Calculated properties

cubic BaZrO3 (Pm-3m), -2% uniaxial strain along [111]; rigid-ion Morse (force field); volume per atom 14.7 A^3/atom [experiment: unstrained BaZrO3 (Pm-3m): volume = 14.73 Å³/atom (diffraction)]
tetragonal LaInN2 (P4/mmm), 6 GPa; PBEsol+D3; volume per atom 14.9 A^3/atom
trigonal GeSc4Te7 (P-3m1); rev-vdW-DF2; volume per atom 29.2 A^3/atom
CuPt-ordered GaAlAs2 (R3m), +1.2% biaxial strain in the (0001) plane; SCAN; volume per atom 23.3 A^3/atom